Computed values

| Formula | Space group | Functional | Remark | Result | measured |
|---|---|---|---|---|---|
| CoSeO3·H2O | P2_1, No. 4 | r²SCAN+U | - | largest atomic moment 2.61 μB; magnetisation 0.00 T; lead of parallel spins over the best other order -7 meV per magnetic atom | - |
| EuTiN2 | Pmmn | r2SCAN | - | largest atomic moment 6.58 μB; magnetisation 1.46 T; size of the spin polarisation at Fermi level 81 %; lead of parallel spins over the best other order 6 meV per magnetic atom | - |
| Pb2MnO2(AsO4) | P2_1/m, No. 11 | r²SCAN+rVV10 | - | largest atomic moment 3.16 μB; magnetisation 0.00 T; lead of parallel spins over the best other order -14 meV per magnetic atom | - |
| Cs4CrP2I2 | P2/m, No. 10 | r²SCAN+rVV10 | - | largest atomic moment 1.59 μB; magnetisation 0.00 T; lead of parallel spins over the best other order -60 meV per magnetic atom | - |
| K2CoVO5 | P21 | r²SCAN+U | - | largest atomic moment 2.74 μB; magnetisation 0.00 T; lead of parallel spins over the best other order -170 meV per magnetic atom | - |
| CrAlGe | Fdd2, No. 43 | PBE | - | largest atomic moment 1.04 μB; magnetisation 0.27 T; size of the spin polarisation at Fermi level 34 %; lead of parallel spins over the best other order 33 meV per magnetic atom | CrAlGe (TiSi2 type, Fddd): saturation moment per atom 0.137 μB (5 K, spontaneous moment) |
| layered Li2MnO3 | C2/m | r2SCAN | - | largest atomic moment 2.48 μB; magnetisation 0.00 T; lead of parallel spins over the best other order -1 meV per magnetic atom | ordered moment 2.29 μB (for Mn, roughly, at 10 K, by neutron diffraction, on a single crystal) |
| CsMn2AsS | Cmcm, No. 63 | r²SCAN+rVV10 | - | largest atomic moment 3.92 μB; magnetisation 0.00 T; lead of parallel spins over the best other order -470 meV per magnetic atom | - |
| Nd2Mn2CuGe4 | C222, No. 21 | r2SCAN | 4f moments left out | largest atomic moment 3.72 μB; magnetisation 0.52 T; size of the spin polarisation at Fermi level 16 %; lead of parallel spins over the best other order 65.7 meV per magnetic atom | - |
| MnCr2O5 | Cc | r²SCAN+U | - | largest atomic moment 2.64 μB; magnetisation 0.00 T; lead of parallel spins over the best other order -18 meV per magnetic atom | - |
| CsCr2F6 | C2/m, No. 12 | r²SCAN+U | the magnetic order is undecided | largest atomic moment 3.11 μB; magnetisation 0.32 T; lead of parallel spins over the best other order -1 meV per magnetic atom | - |
| K2AgCoF6 | C2/m | r²SCAN+U | - | largest atomic moment 3.08 μB; magnetisation 0.00 T; lead of parallel spins over the best other order -15.7 meV per magnetic atom | - |
| Cs2NaFeF6 | Fm-3m, No. 225 | r²SCAN+U | - | largest atomic moment 4.10 μB; magnetisation 0.00 T; lead of parallel spins over the best other order -1 meV per magnetic atom | - |
| Cs2CoO3 | C2/m, No. 12 | r2SCAN | - | largest atomic moment 2.72 μB; magnetisation 0.00 T; lead of parallel spins over the best other order -122 meV per magnetic atom | - |
| scheelite-type potassium perruthenate | - | r2SCAN | - | largest atomic moment 0.37 μB; magnetisation 0.00 T | ordered moment 0.57 μB (for Ru, estimated from a single weak magnetic reflection, at 3.5 K, by neutron diffraction, on a powder) |
| LuMn2B2 | I4/mmm, No. 139 | r2SCAN | - | largest atomic moment 2.67 μB; magnetisation 0.00 T; size of the spin polarisation at Fermi level 0.0 %; lead of parallel spins over the best other order -184.7 meV per magnetic atom | - |
| CaScMoO4 | P4122 | r²SCAN+U | - | largest atomic moment 1.77 μB; magnetisation 0.00 T; lead of parallel spins over the best other order -44 meV per magnetic atom | - |
| bracewellite (chromium oxyhydroxide) | - | PBE | - | largest atomic moment 2.30 μB; magnetisation 0.00 T; lead of parallel spins over the best other order -20 meV per magnetic atom | - |
| KNiF4 | Cmcm, No. 63 | r²SCAN+U | - | largest atomic moment 0.95 μB; magnetisation 0.00 T; lead of parallel spins over the best other order -42.7 meV per magnetic atom | - |
| SrEuSe2 | R-3m, No. 166 | r²SCAN+rVV10 | the magnetic order is undecided | largest atomic moment 6.85 μB; magnetisation 0.69 T; size of the spin polarisation at Fermi level 98 %; lead of parallel spins over the best other order 3 meV per magnetic atom | - |
| Tl2Mn3Se4 | C222, No. 21 | r²SCAN+rVV10 | - | largest atomic moment 4.15 μB; magnetisation 0.25 T; lead of parallel spins over the best other order -342 meV per magnetic atom | - |
| MnCu2Zn | P4/mmm, No. 123 | r2SCAN | - | largest atomic moment 3.89 μB; magnetisation 0.00 T; size of the spin polarisation at Fermi level 0.0 %; lead of parallel spins over the best other order -27 meV per magnetic atom | - |
| ScFe6Co6 | Immm, No. 71 | r2SCAN | - | largest atomic moment 2.92 μB; magnetisation 1.92 T; size of the spin polarisation at Fermi level 58 %; lead of parallel spins over the best other order 197 meV per magnetic atom | - |
| CrGeO4 | C2/m | r²SCAN+U | - | largest atomic moment 1.79 μB; magnetisation 0.41 T; size of the spin polarisation at Fermi level 100 %; lead of parallel spins over the best other order 6 meV per magnetic atom | - |
| Gd2Pd | Pnma, No. 62 | r2SCAN | - | largest atomic moment 7.23 μB; magnetisation 2.31 T; size of the spin polarisation at Fermi level 20 %; lead of parallel spins over the best other order 16 meV per magnetic atom | - |
| La3CoO6 | Cmc2_1, No. 36 | r²SCAN+U | - | largest atomic moment 2.78 μB; magnetisation 0.29 T; lead of parallel spins over the best other order 1 meV per magnetic atom | - |
| barium monoferrite | Cmc2_1, No. 36 | r2SCAN | - | largest atomic moment 3.48 μB; magnetisation 0.00 T; lead of parallel spins over the best other order -452 meV per magnetic atom | ordered moment 4.58 μB (for Fe) |
| BeNi2F9 | P1, No. 1 | r²SCAN+U | - | largest atomic moment 0.97 μB; magnetisation 0.09 T | - |
| LiNbO3-type LiUO3 | - | r2SCAN | - | largest atomic moment 0.92 μB; magnetisation 0.00 T; lead of parallel spins over the best other order -7 meV per magnetic atom | - |
| Co2H | P-3m1 | r2SCAN | - | largest atomic moment 1.72 μB; magnetisation 1.69 T; size of the spin polarisation at Fermi level 64 %; lead of parallel spins over the best other order 94 meV per magnetic atom | - |
| cobalt chromate | I-4, No. 82 | r2SCAN | - | largest atomic moment 2.35 μB; magnetisation 0.00 T; lead of parallel spins over the best other order -8 meV per magnetic atom | - |
| CsMnFeS3 | C222_1, No. 20 | r²SCAN+rVV10 | - | largest atomic moment 4.14 μB; magnetisation 0.00 T; lead of parallel spins over the best other order -305 meV per magnetic atom | - |